DFT results

We ran PET-MAD-S 1.6 (machine-learned potential) on Hf2MoSiC4 (space group P3m1) (P3m1 order with 10% unlike pairs) and found that its volume is 13.8 Å³ per atom.
When Hf3CoNi2Si3 (space group P3m1) is calculated with MACE-MPA-0 (machine-learned potential), the energy of formation is -0.31 eV per atom.
When monoclinic gallium(III) sulfide (space group Cc) (+3.6% biaxial strain in the (001) plane, other dimensions held) is calculated with DFT-PBEsol, the hole mass (harmonic mean over directions) is 1.302 m_e, the energy relative to the unstrained cell is 9.770 meV/atom and the mean in-plane stress, positive in tension is 2.063 GPa.
When Ti2MoSn (space group P42/mmc) is calculated with PET-OMat-S (machine-learned potential) (remark: doubtful: the cell is unstable against strain in DFT), the shear modulus (Hill average) is 58.98 GPa, the Young's modulus (Hill average) is 155.7 GPa, the elastic constant C11 is 237.8 GPa, the elastic constant C12 is 89.95 GPa, the elastic constant C13 is 89.36 GPa and the elastic constant C33 is 287.7 GPa.
We ran hybrid DFT (HSE06) on KOsAlH6 (space group P312) and found that its mean electron mass is 0.88 electron masses.
When SrCrF4 (space group I4/mcm) (spins alternating (101) planes) is calculated with PBEsol+SOC, the net moment is 0.00 μB per atom.
We ran PET-OMat-S (machine-learned potential) on MnAsSiO (space group Pmma) (remark: not the ground state; doubtful: it relaxed to a cell whose proportions differ from the given one's by over 8%; without LO-TO splitting) and found that its top optical phonon is 394 cm⁻¹.
We ran hybrid DFT (HSE06) on B19 WIr and found that its density of states within about 0.2 eV of the Fermi level is 0.488 states/eV per atom, its mean Fermi velocity is 6.473 10⁵ m/s, its shear modulus (Hill average) is 202.2 GPa, its Young's modulus (Hill average) is 514.2 GPa, its Poisson's ratio (Hill average) is 0.271 and its longitudinal speed of sound in a polycrystal is 5.511 km/s.
We ran DFT (r2SCAN) on LaOs2Ge2 (space group I4/mmm) (on the lattice of PuOs2Ge2) and found that its density of states within about 0.2 eV of the Fermi level is 0.486 states/eV per atom.
When In2SnC (space group P63/mmc) is calculated with hybrid DFT (HSE06), the calculated band gap is 0.00 eV.
We ran HSE06+D3(BJ) on Bi3S4 (space group R-3m) and found that its density of states within about 0.2 eV of the Fermi level is 0.299 states/eV per atom.
When Mg5TeSe4 (space group Immm) is calculated with vdW-DF-cx, the bulk modulus is 56 GPa.
When Cd2Gd (space group Fd-3m) is calculated with rSCAN, the net moment is 2.56 μB per atom.
We ran hybrid DFT (HSE06) on ZrTe3Se (space group Ama2) and found that its lowest optical phonon at the zone centre (negative if imaginary) is 55.23 cm⁻¹.
When Lu2C (space group P-3m1) is calculated with DFT (LDA), the volume is 19.4 Å³ per atom.
We ran CHGNet 0.3.0 (machine-learned potential) on Ni5Cu3In4 (space group P3m1) (at 16 GPa) and found that its volume is 13.1 Å³ per atom.
We ran DFT-PBEsol on KNaTl2Cl8 (space group I-4) (-3% uniaxial strain along [100]) and found that its volume is 27.9 Å³ per atom.
We ran DFT-PBEsol on NbRu4Mo (space group C2/m) (remark: without LO-TO splitting) and found that its top optical phonon is 237 cm⁻¹.
When TaRh2Al (space group P4/mmm) (-3% uniaxial strain along [110]) is calculated with PET-MAD-S 1.6 (machine-learned potential), the energy relative to the unstrained cell is 8.155 meV/atom and the uniaxial stress, positive in tension is -5.931 GPa.
When MnBiO4 (space group I41/amd) (spins parallel) is calculated with DFT-PBEsol, the largest spin moment on one atom is 1.675 μB.
We ran hybrid DFT (HSE06) on lead zirconate (space group Amm2) (-1.5% uniaxial strain along [001]) and found that its volume is 14.5 Å³ per atom. As measured, unstrained PbZrO3 (Amm2) has a volume of 14.36 Å³/atom (diffraction).
We ran hybrid DFT (HSE06) on Sc2GaAl3 (space group R-3m) (remark: without LO-TO splitting) and found that its top optical phonon is 453 cm⁻¹.
We ran rVV10 on C16H8Br2P2O2 (space group P21/c) (remark: doubtful: the cells may differ in a second way, such as a distortion that only some of them made, so their differences needn't come from the stated change) and found that its hole mass (harmonic mean over directions) is 0.896 m_e, its shear modulus (Hill average) is 7.53 GPa and its Young's modulus (Hill average) is 19.50 GPa.
We ran hybrid DFT (HSE06) on HfCo5 (space group F-43m) and found that its net moment is 1.34 μB per atom.